Calculated properties

Task: estimate the DFT-PBEsol result for YSbO$_3$ (space group R3m).
Answer: elastic modulus C$_{13}$ 42.67 GPa, elastic modulus C$_{33}$ 66.65 GPa, elastic modulus C$_{44}$ 18.59 GPa, Poisson's ratio (Voigt–Reuss–Hill average) 0.346, longitudinal sound velocity v$_l$ (polycrystalline) 4.544 km s⁻¹ and v$_t$ (polycrystal) 2.202 km s⁻¹

In experiments on CuIn0.5Ga0.5Te2 (alloy, I-42d), the band gap is 1.27 eV (film, optical absorption).
Q: What does DFT-HSE06 give for ordered CuIn$_{0.5}$Ga$_{0.5}$Te$_2$ (space group I-42m) (+0.5% biaxial strain in the (001) plane)?
A: The theoretical band-gap energy is 0.79 eV.

Task: estimate the DFT-HSE06 result for Sc$_3$SeTe$_2$ (space group Immm).
Answer: density of states N(E) averaged over approximately E$_F$ ± 0.2 eV 0.473 states/eV per atom, Voigt–Reuss–Hill shear modulus 37.03 GPa, Hill Young's modulus E$_H$ 94.65 GPa, Poisson's ratio (Voigt–Reuss–Hill average) 0.278, longitudinal sound velocity v$_l$ (polycrystalline) 4.675 km s⁻¹ and v$_t$ (polycrystal) 2.592 km s⁻¹

In the lab, CdSnP2 (I-42d) shows a band gap of 1.17 eV (chalcopyrite).
Q: What does WC give for CdSnP$_2$ chalcopyrite?
A: The theoretical band-gap energy is 0.30 eV.

Q: What does DFT-PBEsol give for ordered Ba$_{0.5}$Sr$_{0.5}$PdGe$_3$ (space group Amm2)?
A: The density of states N(E) averaged over approximately E$_F$ ± 0.4 eV is 0.338 states/eV per atom, the Voigt–Reuss–Hill shear modulus is 38.43 GPa, the Hill Young's modulus E$_H$ is 99.49 GPa, the maximum zone-centre vibrational frequency of the computational cell is 225.7 cm-1, the E$_{mix}$ (ref. BaPdGe$_3$ and SrPdGe$_3$, both I4mm) is 1.340 meV atom⁻¹ and the Poisson's ratio (Voigt–Reuss–Hill average) is 0.295.

Q: What does DFT-PBEsol give for Mn$_2$RuC$_6$N$_6$ (space group P-31m) (remark: not the ground state)?
A: The formation energy is 0.21 eV atom⁻¹.

In experiments on unstrained Bi2Te3 (rhombohedral, R-3m), the highest zone-centre phonon is 133 cm⁻¹ (300 K, Raman).
Q: What does GFN1-xTB (tight binding) give for tellurobismuthite (Bi$_2$Te$_3$) (-3.6% uniaxial strain along [1-100]) (remark: without LO-TO splitting)?
A: The maximum zone-center phonon frequency (no LO-TO splitting) is 179 cm-1.

Q: What does vdW-DF3-opt2 give for Co$_2$PtAl$_3$ (space group P4/mmm)?
A: The volume per atom is 12.5 Å³ per atom.

Task: estimate the DFT (LDA) result for Cr$_2$Pt$_3$ (space group I4/mmm).
Answer: density of states N(E) averaged over approximately E$_F$ ± 0.2 eV 1.040 states/eV per atom and largest on-site spin moment 0.000 μB

Task: estimate the HLE16 result for Na$_3$HF$_2$ (space group Immm) (-0.8% uniaxial strain along [001]).
Answer: theoretical band-gap energy 6.51 eV

Task: estimate the DFT-r2SCAN result for HfPt$_6$Si$_4$ (space group P-6m2) (remark: without LO-TO splitting).
Answer: maximum zone-center phonon frequency (no LO-TO splitting) 455 cm-1

Task: estimate the DFT-r2SCAN result for ordered ZnS$_{0.25}$Se$_{0.5}$Te$_{0.25}$ (space group I-42m) (-2% uniaxial strain along [001]).
Answer: volume per atom 23.1 Å³ per atom

Task: estimate the GFN1-xTB (tight binding) result for Ga4P2AsSb (space group P3m1).
Answer: K$_0$ 62 GPa

Task: estimate the DFT-r2SCAN result for K$_2$CaTe$_2$ (space group Ibam).
Answer: density 2.872 g/cm³, mean NN distance 3.217 Å, lattice constant a 8.363 Å, b 13.79 Å, c 7.493 Å and mean Ca-site bond distance (CN = 4) 3.044 Å

Q: What does G0W0+BSE give for ordered K$_{0.5}$Na$_{0.5}$BaBr$_3$ (space group R3)?
A: The refractive index at 589 nm including excitonic effects is 1.740.

Experiment gives BN (P63/mmc) a band gap of 5.9 eV (h-BN, approximate).
Task: estimate the DFT-HSE06 result for h-BN (space group P6$_3$/mmc).
Answer: theoretical band-gap energy 5.51 eV

Q: What does vdW-DF-cx give for GaSH (space group P1)?
A: The volume per atom is 19.4 Å³ per atom.

Task: estimate the DFT-r2SCAN result for RbLiCdO$_2$ (space group P3m1).
Answer: harmonic average of the effective mass of holes over crystal directions 1.077 m_e

Q: What does DFT (LDA) give for Mg$_3$Zn$_2$Sn (space group P4/mmm)?
A: The theoretical band-gap energy is 0.00 eV.

Task: estimate the DFT-HSE06 result for ZnZrRuRh (space group F-43m).
Answer: formation energy -0.73 eV atom⁻¹

Task: estimate the HSE06+D3(BJ) result for WHfS4 (space group P-6m2).
Answer: formation energy -1.23 eV atom⁻¹

Task: estimate the DFT-HSE06 result for Ti2NiAl3 (space group P3m1) (on the lattice of Ti2AgAl3).
Answer: theoretical band-gap energy 0.00 eV

Q: What does DFT-PBEsol give for Ta2Mo4CrWN4 (space group I4mm)?
A: The Poisson's ratio (Voigt–Reuss–Hill average) is 0.278, the longitudinal sound velocity v$_l$ (polycrystalline) is 6.588 km s⁻¹, the v$_t$ (polycrystal) is 3.651 km s⁻¹ and the Debye temperature derived from elastic moduli is 532.5 K.

Task: estimate the DFT-r2SCAN result for CaNiN (space group P4$_2$/mmc).
Answer: minimum optical phonon frequency ω$_{min}$ at the Γ point (imaginary modes negative) 74.16 cm-1

Q: What does DFT-PBEsol give for Y$_3$TaN$_4$ (space group Cmmm)?
A: The bulk resistivity at room temperature is 22.4 μΩ cm.

Task: estimate the DFT-HSE06 result for stannite Cu$_2$CdSiTe$_4$ (space group I-42m) (+1.5% biaxial strain in the (001) plane).
Answer: theoretical direct gap E$_g$,dir 1.159 eV, energy difference ΔE with respect to the unstrained lattice 2.472 meV atom⁻¹ and mean in-plane stress (negative in compression) 0.917 GPa

Q: What does DFT-PBEsol give for Cd$_2$ZnSeTe$_2$ (space group I-4m2) (+2.4% shear strain between [001] and [100])?
A: The energy difference ΔE with respect to the unstrained lattice is 1.277 meV atom⁻¹ and the shear stress is 0.569 GPa.

Experimentally, SiC (alpha, wurtzite, P63mc) at ambient pressure has a density of 3.21 g/cm³ (300 K).
Q: What does DFT-r2SCAN give for SiC (space group Imm2) (at 5 GPa)?
A: The lattice constant a is 3.067 Å, the b is 9.321 Å, the c is 4.464 Å, the density is 3.130 g/cm³, the mean NN distance is 1.753 Å and the d$_{min}$(C–first shell) is 1.608 Å.

In experiments on CaWO4 (I41/a), a = 5.243, c = 11.374 Å (scheelite) and the density is 6.06 g/cm³ (scheelite, 298 K).
Task: estimate the DFT-HSE06 result for CaWO$_4$ (space group I4$_1$/a).
Answer: lattice constant a 5.263 Å, c 11.40 Å, density 6.055 g/cm³ and mean NN distance 1.893 Å

Q: What does PET-OMat-S (machine-learned potential) give for Pt3Al (space group Fm-3m)?
A: The volume per atom is 15.4 Å³ per atom.

Q: What does SevenNet-l3i5+D3(BJ) (machine-learned potential) give for ordered Hg$_{0.4}$Zn$_{0.6}$Se$_{0.8}$Te$_{0.2}$ (space group R3m)?
A: The minimum optical phonon frequency ω$_{min}$ at the Γ point (imaginary modes negative) is 17.47 cm-1.

Task: estimate the DFT-r2SCAN result for Li$_2$SrPbSb$_2$ (space group P-3m1) (remark: doubtful: two programs disagree under PBEsol).
Answer: electron effective mass m* 0.19 m_e